Calculated properties

Calculations on Bi15HfS48Sc16 (R3) with HSE06 yield a calculated band gap of 0.49 eV.
Calculations on NaB3H8 (Pmmn) with the RPA on parting layers (on PBEsol's orbitals, with r2SCAN+rVV10's spacing and relaxation) yield an exfoliation energy by the RPA of 11.0 meV/Å².
With PBEsol, we obtain for HfZn2Al (P4/mmm) a volume of 15.9 Å³/atom.
With r2SCAN, we obtain for Cu7Nb6 (R-3m) a volume of 14.4 Å³/atom.
Calculations on the CsF5Te (010) surface (Pbcm) with r2SCAN+rVV10 yield a surface energy of 0.17 J/m2.
With the study of a defect (r2SCAN, against HSE06's band edges), we obtain for substitutional Cr on the Sc site (Cr_Sc) in S3Sc2 (Fddd) a defect's formation energy in mid-gap, under the growth that favours it of 0.21 eV.
Calculations on PdTa4 (P4/nmm) with r2SCAN yield a net moment of 0.00 μB/atom.
Calculations on ordered AgGa0.5Al0.5Te2 (I-4) with HSE06 yield a calculated band gap of 1.61 eV.
With r2SCAN+U, we obtain for Sr15Ni16CrO48 (P1) a density of 5.30 g/cm³ and an energy above competing phases of 69 meV/atom.
With r2SCAN, we obtain for GeS4Zn2 (I-4) a binding energy of a hydrogen-like donor of 51.4 meV, an orbital radius of a hydrogen-like donor of 16.0 Å and a static permittivity that screens a point charge of 8.8.
With r2SCAN, we obtain for KGdPdO3 (C2/m) a volume of 15.1 Å³/atom. In the lab, it shows a volume of 15.04 Å³/atom (294 K, diffraction).
With r2SCAN, we obtain for Al9Ca2Ir3 (Cmcm) a net moment of 0.00 μB/atom.